DFT results

wurtzite CdTe [P63mc] was studied in DFT-PBEsol, where its atomic volume equals 34 A^3/atom. As measured, CdTe (F-43m) has a volume of 34.01 Å³/atom (diffraction).